Crystal; Space group; Case; Method; Calculated band gap [eV]; experiment
Ni₂Co₄Nb₅Ti; Imm2; -; TM; 0.0; -
Zn2SnO4; I-42d; at 2.5 GPa; EV93; 1.5; -
Ti8AgPdZn2; I4/mmm; +1% uniaxial strain along [001]; HISS; 0.0; -
LiBGeO₄; I-4; ε_biax = -0.5% in the (110) plane; HSE06@PBE; 6.7; -
AlB₂N₃; Cm; P = 3 GPa; rev-vdW-DF2; 2.2; -
AlNi₁₂P₃; P4/mmm; ε_biax = +0.8% in the (100) plane; HSE06; 0.0; -
WV₂CrN₄; P-6m2; [0001] axis strained by +3%, remaining dimensions unchanged; r2SCAN; 0.0; -
silver oxide; Imma; -; SCAN; 0.3; Ag2O (Pn-3m): band gap 1.2 eV (approximate value)
Sn₃TaS₂Se₆; P3m1; -; HSE06; 0.0; -
SnTaZrSe₆; Cm; constrained to the ZrTaSnS₆ lattice; rVV10; 0.0; -
Ca₄N₂Se; Cmcm; P = 10 GPa; PBEsol; 0.9; -
2H-niobium disulfide; P6₃/mmc; [1-100] axis strained by +1.5%, remaining dimensions unchanged; LDA; 0.0; unstrained NbS2 (2H, P63/mmc): band gap 0 eV (a metal, no gap)
AlAg₂; Pmmn; (001) plane strained biaxially by -1.5%, remaining dimensions unchanged; HSE06; 0.0; -
Ti₂ScNaO₆; R3; -; HSE06; 4.9; -
Ga₄Ag₄S₆TeSe; P1; -; HSE06; 1.9; -
hexagonal GeSb4Te7; P-3m1; +3% shear strain between [0001] and [1-100]; r²SCAN+rVV10; 0.3; GeSb4Te7 (amorphous): optical gap 0.5 eV (film, optical transmission)
Al₄PAsSb₂; Cm; under uniaxial strain of -3% in the [001] direction; HSE06; 1.5; -
Li10SiP2Se12; P42mc; -; HSE06; 2.4; -
Ga₄In₂TeS₃Se₂; Cm; +3% [010]/[001] shear strain; HSE06+D3; 2.0; -
GeBi2Se4; -; sheet; TASK; 0.6; -
C₁₆H₁₆N₂S₄; P-1; P = 2 GPa; DD-RSH-CAM; 3.9; -
C₆H₁₀Se₆; C2; P = 6 GPa; r²SCAN+D3(BJ); 0.9; -
CuPdAu7; P-31m; -; LDA; 0.0; -
TiMoSSe₃; Pm; -; HSE06; 0.0; -
MgHg3STe3; Pmm2; -; HSEsol; 0.4; -
HgCd3Zn4Te8; R3m; +3.6% shear strain between [0001] and [1-100]; DD-r²SCANH; 1.2; -
silver zinc tin sulfide; I-42m; P = 6 GPa; HSE06; 1.6; -
Cd2Sn2Se3Te; Amm2; -; HISS+SOC; 0.0; -
In₂Sc₂P₃F₃; C2; -; HSE06; 1.2; -
PF5; P4/n; -; HSE06+D3; 9.0; -
MoNb₄Si₃C₈; P3m1; ε_biax = +0.8% in the (0001) plane; HSE06; 0.0; -
ThCr2Si2-type Pd₂BaAs₂; -; P = 4.5 GPa; HSE12s; 0.0; Pd2BaAs2 (I4/mmm) at ambient pressure: band gap 0 eV (a metal, no gap)